First-principles data

[SCAN] TaWCr₂P₄ (Amm2): volume = 13 Å³ per atom
[DFT (LDA)] ordered Sn₀.₅Si₀.₅SSe, 2D form, fixed SnGeS₂Se₂ cell (remark: doubtful: the gap is so narrow that the bands may be crossed or inverted): calculated smallest direct gap = 0.485 eV
[DFT-PBE] simple cubic antimony, under 1 GPa pressure: density of states within about 0.2 eV of the Fermi level = 0.492 states/eV per atom, mean Fermi velocity = 15.72 10⁵ m/s
[WC] MnFe4 (I4/mmm), -2% biaxial strain in the (001) plane (remark: doubtful): density of states within about 0.2 eV of the Fermi level = 1.197 states/eV per atom, spin polarisation near the Fermi level = 1.14 %, largest spin moment on one atom = 1.641 μB
[LDA+U] CuNi₂O₄ (Fd-3m) (remark: doubtful: a missing or small moment may come from starting with too little spin, or none): density of states within about 0.4 eV of the Fermi level = 0.556 states/eV per atom
[DFT-PBEsol] B2 CoFe (remark: doubtful: it includes the strain energy of another functional's geometry): energy relative to the R-3m structure = -117.3 meV/atom
[LDA (VWN)] MoNi₂Sn (Fm-3m): density of states within about 0.2 eV of the Fermi level = 1.304 states/eV per atom, mean Fermi velocity = 2.217 10⁵ m/s, spin polarisation near the Fermi level = 20.07 %, largest spin moment on one atom = 0.401 μB
[DFT (LDA)] ordered SnSe₀.₂₅Te₁.₇₅ (P3m1): formation energy = -0.1 eV per atom
[DFT-PBE] YNbO4 (P2/c), +0.75% biaxial strain in the (010) plane: energy relative to the unstrained cell = 1.250 meV/atom, mean in-plane stress, positive in tension = 2.222 GPa
[DFT-PBE] MAX-phase Ti₂AlN, -0.8% isotropic strain within the (0001) plane: calculated band gap = 0.0 eV [observed: unstrained Ti2AlN (MAX phase, P63/mmc): band gap 0 eV (a metal, no gap)]
[DFT-PBE] beta-quartz silica: formation energy = -2.8 eV per atom [observed: SiO2 (P3121): formation enthalpy -910.9 kJ/mol (298 K, Kubaschewski thermochemical tables)]
[DFT-PBEsol] ordered Cd₀.₅Zn₀.₅S₀.₃₇₅Te₀.₆₂₅ (P3m1): formation energy = -0.4 eV per atom
[DFT (LDA)] ZrPtS₂Se₂, 2D form (remark: doubtful): ionization potential = 5.8 eV
[DFT-PBEsol] Sc₃GaAl₂N₆ (Cm): lattice constant a = 17.81 Å, lattice constant b = 3.336 Å, lattice constant c = 4.928 Å, density = 3.886 g/cm³, mean distance to the nearest neighbour = 1.956 Å, β of the conventional cell = 90.07 °
[DFT-PBEsol] cadmium chloride, 2D form, in-plane ε_xx = ε_yy = +0.8%: lowest optical phonon at the zone centre (negative if imaginary) = 125.7 cm⁻¹
[GW (G0W0@PBE)] rock salt rubidium bromide (Fm-3m): calculated band gap = 6.8 eV [observed: band gap 7.2 eV (rock salt, mostly low-temperature values)]